DFT results

monoclinic Sn₂GeSi₃N₈ (No. 6) by HSE06@PBE → calculated bandgap 3.3 eV
trigonal In₃Al₃PAs₅ (No. 156), -1.5% biaxial strain parallel to (0001) by HSE06@PBE → calculated smallest direct gap 1.368 eV
tetragonal SiGe₂C (No. 115), +0.5% [100] uniaxial strain by GGA-PBE (remark: without LO-TO splitting) → highest phonon wavenumber at q = 0 (without LO–TO splitting) 551 cm^-1
CaHg2Sb2 (I4/mmm) by PBE+D3(BJ) → enthalpy of formation -0.2 eV per atom
trigonal ZrSiC₂ (No. 156), +2% biaxial strain parallel to (0001) by r²SCAN → frequency of the lowest Γ-point optical mode (negative values denote imaginary frequencies) 56.87 cm^-1
hexagonal GeHfO₄ (No. 187) by MACE-MPA-0 (machine-learned potential) → frequency of the lowest Γ-point optical mode (negative values denote imaginary frequencies) -114.9 cm^-1
Nb2MnCoSb2 (R3m) by GGA-PBEsol → calculated bandgap 0.3 eV
NaLiBa2P2 (P-62m) by PBE+D3(BJ) → average electron effective mass 0.31 m₀
Rh6B2Sn5 (P-62m), +1.6% uniaxial strain along [11-20], other dimensions held by GGA-PBEsol → calculated bandgap 0.0 eV
SiO2 (I41/amd), at 9 GPa by TPSS → calculated smallest direct gap 7.856 eV [observed: SiO2 (P42/mnm) at ambient pressure: optical gap = 8.75 eV (single crystal, 290 K, optical absorption threshold)]
Ag2ZnNiF7 (Imma) by r²SCAN → magnetization M 0.0 μB per atom
orthorhombic KLaTi₂O₆ (No. 25) by GGA-PBEsol → enthalpy of formation -3.2 eV per atom
Co (Fm-3m), -1.2% biaxial strain in the (001) plane by r²SCAN → mean atomic volume 11 A^3/atom [observed: unstrained Co (Fm-3m): volume = 11.17 Å³/atom (diffraction)]
Hf3Bi2S3 (P-62m) by GGA-PBEsol → enthalpy of formation -0.9 eV per atom
tetragonal Ni₂SeO (No. 123), at 2.5 GPa by GGA-PBEsol (remark: doubtful) → magnetization M 0.0 μB per atom
PdTe2, sheet, +1% biaxial strain in its plane by GLLB-SC (remark: doubtful) → harmonic mean of the directional hole effective masses 0.855 m₀